Task: estimate the SevenNet-0+D3(BJ) (machine-learned potential) result for spinel cadmium aluminate (#227).
Answer: modulus of rigidity (Hill average) 54.62 GPa, Hill-averaged Young's modulus 149.1 GPa, second-order elastic constant C11 217.2 GPa, second-order elastic constant C12 166.2 GPa, second-order elastic constant C44 90.44 GPa and Hill-averaged Poisson ratio 0.364

Q: What does MACE-MPA-0 (machine-learned potential) give for a 2D sheet of W3S4Se2 (biaxial strain ε_∥ = +1.5%)?
A: The strain energy is 6.020 meV per atom and the average in-plane stress (tensile positive) is 2.060 N/m.

Task: estimate the PET-OMAD-S (machine-learned potential) result for Mg5Hg3S4Se4 (#160) (+1.5% isotropic strain within the (0001) plane).
Answer: strain energy 2.992 meV per atom and average in-plane stress (tensile positive) 1.234 GPa

In the lab, Cu2S (P43212) shows a volume of 15.02 Å³/atom (diffraction).
Task: estimate the SevenNet-0+D3(BJ) (machine-learned potential) result for Cu2S (Pn-3m).
Answer: atomic volume 19.2 Å³ per atom

Q: What does HSE06@PBE give for Sn2Ge2SSe2Te (#6) (P = 1.5 GPa) (remark: doubtful: the step to a band edge, which was taken from another method's bands, may not hold here)?
A: The computed bandgap energy is 0.55 eV.

Q: What does PBEsol give for Ca2TiSnO6 (#225) (at the lattice parameters of Sr2TiSnO6) (remark: doubtful)?
A: The average electron effective mass is 2.14 m0.

Experimentally, Pd (Fm-3m) has a shear modulus of 43 GPa (polycrystal, 298 K, coarse-grained, ultrasonic), a Young's modulus of 123 GPa (polycrystal, conventional grain size), a C11 of 227 GPa (fcc, 300 K), a C12 of 176.04 GPa (fcc, single crystal, 300 K, adiabatic) and a C44 of 71.37 GPa (single crystal, 293 K, ultrasonic).
Q: What does MEAM (force field) give for fcc palladium?
A: The modulus of rigidity (Hill average) is 49.75 GPa, the Hill-averaged Young's modulus is 137.6 GPa, the second-order elastic constant C11 is 234.7 GPa, the second-order elastic constant C12 is 176.8 GPa and the second-order elastic constant C44 is 71.52 GPa.

Q: What does AM05 give for NaHg3 (#221)?
A: The computed bandgap energy is 0.00 eV.

Q: What does rev-vdW-DF2 give for a 2D sheet of SnGeBi4Te8?
A: The computed bandgap energy is 0.68 eV.

Task: estimate the r2SCAN result for CaMg2Bi2 (P-3m1) (-1% uniaxial strain along [1-100]).
Answer: frequency of the lowest Γ-point optical mode (negative values denote imaginary frequencies) 58.91 cm-1

Q: What does PBEsol give for ordered Ga0.5Al0.5Sb (#6) (-0.8% [010] uniaxial strain)?
A: The longest Ga bond length in the first coordination shell is 2.657 angstrom and the average lateral strain is 0.201 %.

Task: estimate the rSCAN result for Ti5NiBSi2 (#38) (+2% isotropic strain within the (001) plane).
Answer: DOS near E_F (about ±0.2 eV) 0.859 states/eV per atom, strain energy 8.672 meV per atom and average in-plane stress (tensile positive) 5.595 GPa

Q: What does LDA give for ordered Sn0.25Ge0.75 (#115) (+2% [110] uniaxial strain)?
A: The atomic volume is 25.2 Å³ per atom.

In the lab, Mo (Im-3m) shows a volume of 15.58 Å³/atom (diffraction).
Task: estimate the PET-MAD-S 1.6 (machine-learned potential) result for face-centered cubic molybdenum.
Answer: atomic volume 16.0 Å³ per atom

Task: estimate the PBEsol result for a sheet of HfSn2STe4Se.
Answer: a 3.783 angstrom, lattice parameter b 20.92 angstrom, ⟨d_NN⟩ 2.730 angstrom and thickness excluding van der Waals radii 3.984 angstrom

Q: What does HSE06@PBE give for hafnium silicate (HfSiO4) (#69)?
A: The computed E_g^dir is 5.963 eV.